DFT results

CaBNO<sub>5</sub> [P3<sub>1</sub>21, trigonal] was studied in SevenNet-l3i5 (machine-learned potential), where its volume equals 10 Å³/atom. Within HSE06+D3, C<sub>4</sub>H<sub>5</sub>BrIN<sub>3</sub> [P-1, triclinic] is found to have a density of 2.508 g/cm³, a mean distance to the nearest neighbour of 1.266 Å, a lattice constant a of 6.127 Å, a lattice constant b of 7.845 Å, a lattice constant c of 8.689 Å and a mean distance from the I site to its first shell of neighbours of 2.377 Å. Within DFT (PBEsol), Hf<sub>3</sub>IrPdIn<sub>3</sub> [P-6, hexagonal] is found to have a volume of 19 Å³/atom. Within HSE06+D3(BJ), C<sub>7</sub>H<sub>10</sub>O<sub>5</sub> [P2<sub>1</sub>, monoclinic] (at 1.5 GPa) (remark: without LO-TO splitting) is found to have a highest zone-center phonon of 3367 cm-1. MgZr<sub>2</sub>Pt<sub>4</sub>Zn [R-3m, rhombohedral] was studied in DFT (PBEsol), where its density of states within about 0.2 eV of the Fermi level equals 0.530 states/eV per atom. Within DFT (r2SCAN), MgLuAg2 [P4/mmm] is found to have a volume of 20 Å³/atom. NiCuAl<sub>4</sub> [C2/m, monoclinic] was studied in DFT (r2SCAN), where its volume equals 14 Å³/atom. Within DFT (PBEsol), Ag3PO4 [P-43n] (+1.5% biaxial strain in the (001) plane) is found to have an onset of strong absorption (10 per μm) of 3.457 eV, a reflectance at 589 nm of 15.45 %, a refractive index at 589 nm of 2.275, an extinction coefficient at 589 nm of 0.192, a refractive index at 193 nm of 1.804 and an extinction coefficient at 193 nm of 0.946. Experiment gives unstrained Ag3PO4 (P-43n) a refractive index of 1.975 (powder, at 589 nm, grain immersion in index oils).